First-principles data

Th<sub>2</sub>Zn (#140) by r2SCAN → volume 26.9 A^3/atom; vs experimental value: volume = 27.33 Å³/atom (diffraction)
Ba<sub>2</sub>MnTaO<sub>6</sub> (#139) by r2SCAN+U → volume 13.5 A^3/atom
Na2PdH4 (I4/mmm) by r2SCAN → volume 12.8 A^3/atom
BaPbLaFeO6 (P21) by r2SCAN+U → volume 13.9 A^3/atom
ordered In<sub>0.5</sub>Al<sub>0.5</sub>Te (#108) by r2SCAN+rVV10 → volume 30.6 A^3/atom
NiMoO<sub>3</sub> (#161) by r2SCAN+U → volume 10.8 A^3/atom
Y2Cu2TeSe3 (Cm) by HSE06 → volume 24.5 A^3/atom
Li<sub>17</sub>Sr<sub>2</sub> (#166) by PBEsol → volume 24.1 A^3/atom
CsSnBrCl<sub>2</sub> perovskite (#123) by HSEsol → volume 35.2 A^3/atom
VMoO<sub>3</sub> (#161) by r2SCAN+U → volume 11.1 A^3/atom
W<sub>4</sub>Ir<sub>4</sub>B (#12) by PBE → volume 14.3 A^3/atom
LaRhTe (#186) by r2SCANh → volume 24.4 A^3/atom
Sr<sub>2</sub>B<sub>6</sub>O<sub>11</sub> (#5) by PBE → volume 11.5 A^3/atom
RbMgBr<sub>3</sub> (#127) by r2SCAN → volume 30.2 A^3/atom
MnPtCl<sub>6</sub> (#148) by r2SCAN → volume 22.1 A^3/atom
CsTaSe<sub>3</sub> (#186) by HSEsol → volume 30.1 A^3/atom
ScNiSn (#194) by r2SCAN → volume 18.2 A^3/atom; vs experimental value: ScNiSn (Pnma): volume = 18.03 Å³/atom (diffraction)
Ba<sub>2</sub>CoH<sub>5</sub> (#107) by r2SCAN → volume 15.3 A^3/atom
RbTl<sub>4</sub>F<sub>5</sub> (#146) by PBE0 → volume 30.1 A^3/atom
CuAuSnTe<sub>3</sub> (#9) by HSE06 → volume 30.9 A^3/atom
NaFe11O16 (Cm) by r2SCAN+U → volume 11.0 A^3/atom
NaRhPtZn<sub>3</sub> (#191) by r2SCAN → volume 16.9 A^3/atom
ScPtP (Pnma) by r2SCAN → volume 15.8 A^3/atom
CaF2 (P42/mnm), no spin by r2SCAN → volume 15.8 A^3/atom; vs experimental value: CaF2 (Fm-3m): volume = 13.59 Å³/atom (diffraction)
CrTaO4 (P21/c) by r2SCAN+U → volume 10.9 A^3/atom
RbMgSb (#187) by r2SCAN+rVV10 → volume 37.4 A^3/atom
barite-type barium manganate(VI) by r2SCAN → volume 15.2 A^3/atom; vs experimental value: volume = 15.10 Å³/atom (diffraction)
Cs<sub>2</sub>Na<sub>2</sub>HfTe<sub>4</sub> (#21) by r2SCAN+rVV10 → volume 42.5 A^3/atom
anhydrous lithium hydroxide (#1) by r2SCAN → volume 7.7 A^3/atom; vs experimental value: LiOH (P4/nmm): volume = 9.08 Å³/atom (diffraction)
AgAuF<sub>8</sub> (#148) by PBE → volume 14.0 A^3/atom
ScNiAs (#186) by r2SCAN → volume 15.9 A^3/atom
GaCrWO<sub>6</sub> (#150) by r2SCAN+U → volume 10.3 A^3/atom